First-principles data

## Ga4Te3S (Cmmm)
PBE results
enthalpy of formation: -0.27 eV atom⁻¹

## MnCoSn4 (I422)
PBE results
remark: not the ground state
enthalpy of formation: -0.01 eV atom⁻¹

## Tl$_2$Te$_5$ (I4/m, No. 87)
SCAN results
remark: doubtful
electron effective mass: 0.15 m0

## Ti$_2$TaNbO$_8$ (Pnc2, No. 30)
PBEsol results
mass per unit volume: 6.340 g/cc
average nearest-neighbor distance: 1.975 Å
unit-cell parameter a: 4.925 Å
b-axis lattice constant: 4.549 Å
unit-cell parameter c: 11.63 Å
avg. NN distance at the Ti site (6 neighbors): 1.996 Å

## YNi$_2$B$_2$C (I4/mmm, No. 139)
WC results
electronic DOS in a window of about ±0.2 eV centered on the Fermi energy: 0.498 states/eV per atom

## ZnAl$_2$S$_4$ (Fd$\bar{3}$m, No. 227), under uniaxial strain of +0.8% in the [110] direction
PET-OMat-S (machine-learned potential) results
strain energy E$_s$: 0.394 meV/atom
uniaxial stress (tension positive): 0.899 GPa

## zincblende MgTe
PBE results
computed band-gap energy: 2.58 eV
expt.: band gap = 3.5 eV (quoted in the Experimental column of Table 1)

## TaRu3 (Pm-3m)
r2SCAN results
mass per unit volume: 13.79 g/cc
average nearest-neighbor distance: 2.742 Å
unit-cell parameter a: 3.877 Å
avg. NN distance at the Ru site (12 neighbors): 2.742 Å

## WMoSe$_4$, atomically thin sheet, constrained to the WMoS$_4$ lattice
PBEsol results
computed band-gap energy: 1.35 eV

## cubic BaTiO$_3$, ε$_{biax}$ = +1.5% in the (110) plane
PET-OMat-S (machine-learned potential) results
strain energy E$_s$: 6.124 meV/atom
⟨σ$_∥$⟩ (tension positive): 4.851 GPa

## PbHgBr$_4$, atomically thin sheet, constrained to the CdHgBr$_4$ lattice
WC results
computed minimum direct band gap: 2.579 eV

## LiTaRu$_2$ (Fm$\bar{3}$m, No. 225)
MACE-MPA-0 (machine-learned potential) results
enthalpy of formation: -0.19 eV atom⁻¹

## SnGe2O6 (C222)
MS2 results
computed minimum direct band gap: 2.915 eV

## MgZn$_5$O$_6$ (R3, No. 146), ε$_{biax}$ = +3% in the (10$\bar{1}$0) plane
rigid-ion Morse (force field) results
strain energy E$_s$: 11.12 meV/atom
⟨σ$_∥$⟩ (tension positive): 5.366 GPa

## InGe (I$\bar{4}$m2, No. 119)
MACE-MPA-0 (machine-learned potential) results
enthalpy of formation: 0.18 eV atom⁻¹

## Na$_2$MnCoAs$_2$ (P$\bar{4}$m2, No. 115)
PET-OMat-S (machine-learned potential) results
volume per atom: 18.3 Å³ per atom

## WMoS$_4$ (P$\bar{6}$m2, No. 187)
HSE06 results
computed band-gap energy: 1.32 eV
expt.: WMoS4 (alloy, P63/mmc): band gap = 1.4 eV (photoluminescence at ambient conditions)

## K4NaAgCl6 (Cmmm), +1.12% shear strain between [010] and [001]
PBE results
strain energy E$_s$: 0.079 meV/atom
stress in shear: 0.079 GPa

## TiMoSe$_2$S$_2$ (P$\bar{6}$m2, No. 187), ε$_{biax}$ = -3% in the (0001) plane
GFN1-xTB (tight binding) results
remark: doubtful: it relaxed to a cell whose proportions differ from the given one's by over 8%
volume per atom: 17.7 Å³ per atom

## BaCrSb$_2$ (I4/mmm, No. 139), under 4 GPa
PBE results
ΔV/V: -8.043 %

## 3C-SiC (F-43m), at 2.5 GPa
Tersoff (force field) results
volume per atom: 10.2 Å³ per atom
expt.: SiC (F-43m) at ambient pressure: volume = 10.35 Å³/atom (diffraction)

## In$_7$AlAs$_8$ (Pmm2, No. 25)
MS2 results
computed band-gap energy: 0.24 eV

## Ti$_3$CN$_2$ (P2$_1$/m, No. 11), ε$_{biax}$ = -3% in the (001) plane
rSCAN results
computed band-gap energy: 0.00 eV

## GaAl3N4 (Cm), -0.5% biaxial strain in the (001) plane
r2SCAN results
electron effective mass: 0.29 m0